Calculated properties

Task: estimate the PBE result for a chlorine substitutional on sulfur (site 1 of 4) in ReMo3S8 [Pmm2] (1 in every 16 substituted) (remark: doubtful: it includes the strain energy of another functional's geometry).
Answer: substitution energy E$_{sub}$ 0.43 eV

Q: What does PBEsol give for Ti$_{2}$InC MAX phase?
A: The cell length a is 3.107 Å, the unit-cell parameter c is 14.02 Å, the density is 6.305 g/cc, the mean nearest-neighbour (NN) spacing is 2.329 Å and the minimum atomic pair distance r$_{min}$ is 2.106 Å.
Experimentally, it has a = 3.133, c = 14.1 Å (211 MAX phase, hexagonal, powder, 300 K, synchrotron XRD) and a density of 6.2 g/cm³ (theoretical density from lattice parameters).

Task: estimate the r2SCAN+rVV10 result for a sheet of 1T-SnSe2 [P-3m1] (4 layers).
Answer: EA 5.34 eV
Experiment gives SnSe2 (P-3m1) an electron affinity of 5.18 eV (n-type).

Q: What does PBEsol give for C at the N position (C$_{N}$) (next to 1 In and 5 Sc) in Sc$_{3}$InAlN$_{5}$ [Cm] (1/15 substitution) (remark: doubtful)?
A: The total magnetization of the cell is 0.201 μB and the largest atomic spin magnetic moment is 0.063 μB.